Simulation summary

## tetragonal BaO2 [I4/mmm, #139], (110) biaxial strain, ε = -1%
DFT-PBE results
cell length a: 3.828 Å
lattice parameter c: 6.854 Å
crystallographic density Dx: 5.601 g cm⁻³
mean nearest-neighbour (NN) spacing: 1.891 Å
minimum first-shell distance around Ba: 2.679 Å
largest Ba–ligand distance in the first coordination shell: 2.830 Å
experiment: unstrained BaO2 (C11, tetragonal, I4/mmm): a = 3.816, c = 6.851 Å; unstrained BaO2 (tetragonal, I4/mmm): density = 5.43 g/cm³

## CrFe2Al [Fm-3m]
DFT-PBEsol results
cell length a: 5.596 Å
crystallographic density Dx: 7.227 g cm⁻³
mean nearest-neighbour (NN) spacing: 2.423 Å
experiment: a = 5.791 Å (295 K, powder X-ray diffraction)

## tetragonal TlSe
DFT-r2SCAN results
cell length a: 8.146 Å
lattice parameter c: 7.084 Å
crystallographic density Dx: 8.007 g cm⁻³
mean nearest-neighbour (NN) spacing: 2.897 Å
minimum distance from Tl to any other atom: 2.701 Å
experiment: a = 8.02, c = 7 Å, density = 8.2 g/cm³ (tetragonal)

## AgNO2 [Imm2], +2.4% uniaxial strain along [100]
r²SCAN+D3(BJ) results
cell length a: 3.279 Å
lattice parameter b: 6.285 Å
lattice parameter c: 5.122 Å
crystallographic density Dx: 4.842 g cm⁻³
mean nearest-neighbour (NN) spacing: 1.503 Å
average transverse strain: -0.559 %
experiment: AgNO2 (Imm2): a = 3.528, b = 6.172, c = 5.181 Å (diffraction, on the paper's own axes); unstrained AgNO2 (Imm2): density = 4.453 g/cm³

## rhombohedral SnSi3 [R3m, #160], (0001) biaxial strain, ε = -0.75%
DFT-PBEsol results
cell length a: 4.004 Å
lattice parameter c: 39.85 Å
crystallographic density Dx: 3.655 g cm⁻³
mean nearest-neighbour (NN) spacing: 2.421 Å
minimum first-shell distance around Sn: 2.519 Å
largest Sn–ligand distance in the first coordination shell: 2.594 Å

## MoAl2 [P4/mmm], +0.75% biaxial strain in the (001) plane
DFT-PBE results
cell length a: 4.598 Å
lattice parameter c: 2.751 Å
crystallographic density Dx: 4.281 g cm⁻³
mean nearest-neighbour (NN) spacing: 2.679 Å
minimum first-shell distance around Mo: 2.679 Å
largest Mo–ligand distance in the first coordination shell: 2.751 Å

## hexagonal ReMoTe4 [P-6m2, #187]
rev-vdW-DF2 results
cell length a: 3.621 Å
lattice parameter c: 13.85 Å
crystallographic density Dx: 8.370 g cm⁻³
mean nearest-neighbour (NN) spacing: 2.719 Å

## Hf3Zr2N5 [R-3m]
DFT-r2SCAN results
cell length a: 3.208 Å
lattice parameter c: 39.49 Å
crystallographic density Dx: 11.15 g cm⁻³
mean nearest-neighbour (NN) spacing: 2.247 Å
minimum first-shell distance around N: 2.217 Å
largest N–ligand distance in the first coordination shell: 2.323 Å

## trigonal WNbS3Te [P3m1, #156]
PBE+D3(BJ) results
cell length a: 3.312 Å
lattice parameter c: 12.26 Å
crystallographic density Dx: 7.139 g cm⁻³
mean nearest-neighbour (NN) spacing: 2.490 Å
minimum first-shell distance around Te: 2.722 Å
largest Te–ligand distance in the first coordination shell: 2.722 Å

## hexagonal SiSn [P63mc, #186], (0001) biaxial strain, ε = +1%
DFT-PBE results
cell length a: 4.319 Å
lattice parameter c: 7.012 Å
crystallographic density Dx: 4.304 g cm⁻³
mean nearest-neighbour (NN) spacing: 2.639 Å
minimum first-shell distance around Si: 2.639 Å
largest Si–ligand distance in the first coordination shell: 2.640 Å

## monoclinic HfSi5N8 [Pm, #6], (001) biaxial strain, ε = +3.6%
DFT-PBEsol results
cell length a: 8.052 Å
lattice parameter b: 3.093 Å
lattice parameter c: 7.735 Å
crystallographic density Dx: 4.293 g cm⁻³
mean nearest-neighbour (NN) spacing: 1.766 Å
minimum first-shell distance around N: 1.695 Å

## orthorhombic MoW [Cmmm, #65], (010) biaxial strain, ε = +1.5%
DFT-PBE results
cell length a: 3.214 Å
lattice parameter b: 4.427 Å
lattice parameter c: 4.554 Å
crystallographic density Dx: 14.34 g cm⁻³
mean nearest-neighbour (NN) spacing: 2.736 Å
minimum first-shell distance around W: 2.736 Å

## tetragonal PbTiO3 [P4mm], +0.75% uniaxial strain along [110]
DFT-PBE results
cell length a: 3.852 Å
lattice parameter c: 4.727 Å
crystallographic density Dx: 7.174 g cm⁻³
mean nearest-neighbour (NN) spacing: 1.992 Å
minimum first-shell distance around O: 1.742 Å
largest O–ligand distance in the first coordination shell: 1.994 Å
experiment: unstrained PbTiO3 (P4mm): density = 7.9 g/cm³ (single crystal); unstrained PbTiO3 (tetragonal, P4mm): a = 3.902, c = 4.147 Å

## orthorhombic In3Sb [Pmm2, #25], (100) biaxial strain, ε = -1.2%
DFT (LDA) results
cell length a: 3.135 Å
lattice parameter b: 5.293 Å
lattice parameter c: 6.006 Å
crystallographic density Dx: 7.767 g cm⁻³
mean nearest-neighbour (NN) spacing: 3.135 Å
minimum first-shell distance around In: 3.135 Å

## PbSO3 [P21/m]
DFT-PBEsol results
cell length a: 4.474 Å
lattice parameter b: 5.319 Å
lattice parameter c: 6.316 Å
crystallographic density Dx: 6.600 g cm⁻³
mean nearest-neighbour (NN) spacing: 1.748 Å
conventional unit-cell parameter β: 105.9 °
experiment: a = 4.505, b = 5.333, c = 6.405 Å (X-ray diffraction, on the paper's own axes), density = 6.37 g/cm³ (scotlandite, measured specific gravity)

## tetragonal BiNi2Dy4Ho [I4/mcm, #140]
DFT-PBE results
cell length a: 7.676 Å
lattice parameter c: 13.50 Å

## PtS2, atomically thin sheet
DFT-PBEsol results
cell length a: 3.534 Å
mean nearest-neighbour (NN) spacing: 2.378 Å
thickness d from the bottommost to the topmost atom: 2.442 Å
minimum first-shell distance around Pt: 2.378 Å
largest Pt–ligand distance in the first coordination shell: 2.378 Å

## hexagonal MoPtSi [P-62m, #189], at p = 3 GPa
DFT-PBEsol results
cell length a: 6.728 Å
lattice parameter c: 3.281 Å
crystallographic density Dx: 12.36 g cm⁻³
mean nearest-neighbour (NN) spacing: 2.517 Å

## cubic Cu3Pt [Pm-3m, #221]
DFT-PBEsol results
cell length a: 3.668 Å
crystallographic density Dx: 12.97 g cm⁻³
mean nearest-neighbour (NN) spacing: 2.594 Å
experiment: a = 3.682 Å (ordered Cu3Au type)

## rhombohedral VNb2TaN4 [R3m, #160], at p = 4.5 GPa
DFT-PBE results
cell length a: 3.069 Å
lattice parameter c: 29.93 Å
crystallographic density Dx: 9.664 g cm⁻³
mean nearest-neighbour (NN) spacing: 2.150 Å
minimum first-shell distance around V: 2.074 Å
largest V–ligand distance in the first coordination shell: 2.138 Å

## tetragonal HfSrO3 [I4/mcm, #140], (001) biaxial strain, ε = -0.75%
DFT-PBEsol results
cell length a: 5.671 Å
lattice parameter c: 8.302 Å
crystallographic density Dx: 7.813 g cm⁻³
mean nearest-neighbour (NN) spacing: 2.167 Å
minimum first-shell distance around Sr: 2.575 Å
largest Sr–ligand distance in the first coordination shell: 2.836 Å
experiment: unstrained HfSrO3 (orthorhombic perovskite, Pnma): density = 7.6 g/cm³

## hexagonal ReSrO3 [P63mc, #186]
DFT-PBEsol results
cell length a: 5.543 Å
lattice parameter c: 5.359 Å
crystallographic density Dx: 7.495 g cm⁻³
mean nearest-neighbour (NN) spacing: 2.104 Å

## YSc5N6 [P-3m1]
DFT-r2SCAN results
cell length a: 3.236 Å
lattice parameter c: 15.86 Å
crystallographic density Dx: 4.592 g cm⁻³
mean nearest-neighbour (NN) spacing: 2.281 Å

## orthorhombic Nb2ZrHfN4 [Pmm2, #25], (001) biaxial strain, ε = -2%
DFT-r2SCAN results
cell length a: 3.002 Å
lattice parameter b: 5.404 Å
lattice parameter c: 5.374 Å
crystallographic density Dx: 9.745 g cm⁻³
mean nearest-neighbour (NN) spacing: 2.206 Å
minimum first-shell distance around Nb: 2.207 Å

## Pb2Sn2S3Se [Cm]
DFT-PBEsol results
cell length a: 13.76 Å
lattice parameter b: 4.147 Å
lattice parameter c: 7.178 Å
crystallographic density Dx: 6.807 g cm⁻³
mean nearest-neighbour (NN) spacing: 2.903 Å
conventional unit-cell parameter β: 99.97 °

## rutile SnO2 [P42/mnm, #136]
DFT-PBE results
cell length a: 4.832 Å
lattice parameter c: 3.243 Å
crystallographic density Dx: 6.612 g cm⁻³
mean nearest-neighbour (NN) spacing: 2.092 Å
minimum first-shell distance around Sn: 2.092 Å
largest Sn–ligand distance in the first coordination shell: 2.095 Å
experiment: a = 4.74 Å, density = 6.95 g/cm³ (cassiterite, single crystal)

## NbCr5B3 [Pmma]
DFT-PBE results
cell length a: 10.04 Å
lattice parameter b: 2.988 Å
lattice parameter c: 6.143 Å

## CrB-type SrSi [Cmcm, #63]
DFT-PBE results
cell length a: 4.816 Å
lattice parameter b: 11.40 Å
lattice parameter c: 4.048 Å
crystallographic density Dx: 3.459 g cm⁻³
mean nearest-neighbour (NN) spacing: 2.877 Å
experiment: a = 4.83, b = 11.33, c = 4.04 Å (diffraction, on the paper's own axes), density = 3.47 g/cm³ (CrB type (CaSi isotype), single crystal, X-ray density)

## CdHg2Te3 [P3m1]
DFT-PBE results
cell length a: 4.702 Å
lattice parameter c: 11.50 Å
crystallographic density Dx: 6.761 g cm⁻³
mean nearest-neighbour (NN) spacing: 2.875 Å

## monoclinic SiGe5N8 [Pm, #6], (001) biaxial strain, ε = -1.5%
DFT-r2SCAN results
cell length a: 7.843 Å
lattice parameter b: 3.008 Å
lattice parameter c: 8.019 Å
crystallographic density Dx: 5.060 g cm⁻³
mean nearest-neighbour (NN) spacing: 1.794 Å
minimum first-shell distance around Si: 1.733 Å

## wurtzite SiGe, (0001) biaxial strain, ε = +2.4%
DFT-r2SCAN results
cell length a: 3.997 Å
lattice parameter c: 6.417 Å
crystallographic density Dx: 3.768 g cm⁻³
mean nearest-neighbour (NN) spacing: 2.421 Å
minimum first-shell distance around Si: 2.421 Å
largest Si–ligand distance in the first coordination shell: 2.438 Å

## orthorhombic CoFe5B6 [Amm2, #38]
DFT-PBE results
cell length a: 8.905 Å
lattice parameter b: 2.886 Å
lattice parameter c: 7.434 Å
crystallographic density Dx: 7.006 g cm⁻³
mean nearest-neighbour (NN) spacing: 1.969 Å
minimum first-shell distance around Fe: 2.113 Å